Computed values

[HSEsol] cubic HoIr (space group No. 221) (remark: in its own antiferromagnetic order; 4f moments left out): net magnetic moment = 0.0 μB/atom
[BLYP] CoB (space group Pnma): net magnetic moment = 0.0 μB/atom
[revPBE] Cu3Au-type CrPt3: net magnetic moment = 0.7 μB/atom; vs experiment: net moment = 0.63 μB/atom (from the magnetisation, on an annealed alloy)
[PBE] tetragonal Tl2212 (space group No. 139): net magnetic moment = 0.0 μB/atom
[AM05] L21 Cu2MnAl: net magnetic moment = 0.9 μB/atom; vs experiment: saturation moment per atom = 0.9 μB
[r²SCAN+D3] Heusler Co2TiSn (space group No. 225): net magnetic moment = 0.5 μB/atom; vs experiment: saturation moment per atom = 0.4875 μB (L2_1 full Heusler)
[optB88-vdW] Ni2VGa (space group Fm-3m): net magnetic moment = 0.0 μB/atom
[PBE+D3] chalcopyrite copper iron sulfide (remark: D3 may have made this false; in its own antiferromagnetic order): net magnetic moment = 0.0 μB/atom
[OFR2] Co2FeGa (space group Fm-3m): net magnetic moment = 1.3 μB/atom; vs experiment: saturation moment per atom = 1.26 μB
[r2SCAN] tetragonal cesium superoxide (remark: in its own antiferromagnetic order): net magnetic moment = 0.0 μB/atom
[RPBE] monoclinic molybdenum pentafluoride (space group No. 12) (remark: it relaxed far from the starting structure): net magnetic moment = 0.0 μB/atom
[PBE] C15 NbCo2: net magnetic moment = 0.0 μB/atom
[rev-vdW-DF2] hexagonal ScOs2 (space group No. 194): net magnetic moment = 0.0 μB/atom
[HSE06+D3] cubic Co2MnGe (space group No. 225): net magnetic moment = 1.3 μB/atom; vs experiment: saturation moment per atom = 1.33 μB (bulk)
[RPBE] hexagonal Mo5Ge3 (space group No. 193): net magnetic moment = 0.0 μB/atom
[r2SCAN] L10 iron platinum (space group No. 123): net magnetic moment = 1.8 μB/atom; vs experiment: net moment = 1.7 μB/atom
[optB88-vdW] α-chromium metal (remark: in its own antiferromagnetic order): net magnetic moment = 0.0 μB/atom
[revPBE] orthorhombic CsGdZnTe3 (space group No. 63) (remark: in its own antiferromagnetic order): net magnetic moment = 0.0 μB/atom
[LAK] ZnCr2O4 (space group Fd-3m) (remark: in its own antiferromagnetic order): net magnetic moment = 0.0 μB/atom
[r²SCAN0] cohenite (iron carbide): net magnetic moment = 2.4 μB/atom; vs experiment: saturation moment per atom = 1.2 μB (cementite, 291 K, average per Fe atom at 18 C)
[HSEsol] CuAl2-type Zr2Ni: net magnetic moment = 0.0 μB/atom
[r²SCAN0] GdPd (space group Cmcm): net magnetic moment = 3.8 μB/atom
[AM05] L21 Ni2HfGa: net magnetic moment = 0.0 μB/atom
[optB86b-vdW] CuAs2O4 (space group P42/mbc): net magnetic moment = 0.1 μB/atom; vs experiment: net moment = 0.15 μB/atom (at 1.85 K, by SQUID magnetometry, on randomly oriented crystals)